Computed values

At the rVV10 level, ZrPtS2Se2 in P-3m1 (remark: without LO-TO splitting) shows a top optical phonon of 309 cm-1.
At the PET-MAD-S 1.6 (machine-learned potential) level, Pd3Cu2Ge in Cmmm (-3% [010] uniaxial strain, lateral dimensions fixed) (remark: without LO-TO splitting) shows a top optical phonon of 230 cm-1.
Experimentally, Sn (beta-Sn, body-centred tetragonal, I41/amd) has a highest zone-centre phonon of 125.1 cm⁻¹ (300 K, Raman scattering). According to DFT-r2SCAN, hexagonal diamond Sn in P63/mmc (remark: without LO-TO splitting) has a top optical phonon of 192 cm-1.
According to DFT-HSE06, WZnAl2 in I-4m2 (at a pressure of 10 GPa) (remark: without LO-TO splitting) has a top optical phonon of 394 cm-1.
At the DFT-PBEsol level, Ga2PSb in I-42d (remark: without LO-TO splitting) shows a top optical phonon of 353 cm-1.
According to MACE-MPA-0 (machine-learned potential), CuAgIn2Se2Te2 in P1 (remark: without LO-TO splitting) has a top optical phonon of 184 cm-1.
At the DFT-PBEsol level, Cd2Zn2S3Se in Amm2 (remark: without LO-TO splitting) shows a top optical phonon of 304 cm-1.
At the PET-OMAD-S (machine-learned potential) level, MgAgIn in F-43m (remark: without LO-TO splitting) shows a top optical phonon of 196 cm-1.